At the r2SCANh level, triclinic CuWO4 (P-1) shows a calculated least direct gap of 2.80 eV. According to DFT (LDA), rock-salt TeTm (Fm3̄m) (4f electrons not frozen in the core) has a calculated band gap of 0.0 eV. When it is measured, the band gap is 0.3 eV (4f-5d gap). According to HSE06+D3, cubic perovskite BaO₃Sn has a volume of 14 Å³ per atom. Measurements on it find a volume of 13.87 Å³/atom (diffraction). At the revTPSS level, AlB2-type B₂Ti shows an isotropic shear modulus of 275 GPa, an isotropic Young's modulus of 614 GPa, an isotropic Poisson's ratio of 0.116, an elastic constant C11 of 681 GPa, an elastic constant C12 of 66.8 GPa and an elastic constant C13 of 113 GPa. When it is measured, the shear modulus is 241 GPa (ceramic, ultrasonic velocity), the Young's modulus is 570 GPa (ceramic, hot-pressed), the Poisson's ratio is 0.1063, the C11 is 690 GPa (hexagonal, single crystal, 298 K), the C12 is 48.98 GPa (single crystal, 300 K) and the C13 is 101 GPa (hexagonal).